Simulation summary

Crystal	Space group	System	Theory	Theoretical VBM–CBM gap [eV]	observed
Li3SbTe3	R3m	-	HSE	1.81	-
LiNbTeO6	P312	-	HSE	3.62	-
InP$_3$	R-3m, no. 166	-	HSE	0.00	-
I-Cu$_2$WSe$_4$	-	-	HSE	2.05	-
BiPO4	C2	start: r²SCAN	GW (G0W0@r2SCAN)	5.91	BiPO4 (P21/c): optical gap 3.8 eV (from a Tauc plot for an indirect gap, at an unstated temperature, by diffuse reflectance, on a powder)
K$_3$PdF$_5$	Pnma, no. 62	-	DD-r2SCANH with spin-orbit coupling	7.28	-
TlIF$_6$	R-3, no. 148	-	r2SCAN+rVV10	3.81	-
In$_6$S$_7$	P2$_1$/m, no. 11	-	G0W0 with spin-orbit coupling	1.07	band gap 0.93 eV (optical band-edge spectroscopy)
ordered In$_{0.2}$Al$_{0.8}$Sb	Imm2, no. 44	-	r2SCAN+rVV10	1.28	-
NaNbO$_2$(OH)$_2$	Pc, no. 7	-	G0W0 with spin-orbit coupling	5.85	-
CaYB$_8$	Pmmm, no. 47	-	r²SCAN	0.00	-
HfTcRuSb	P4/nmm, no. 129	-	r2SCAN+rVV10	0.00	-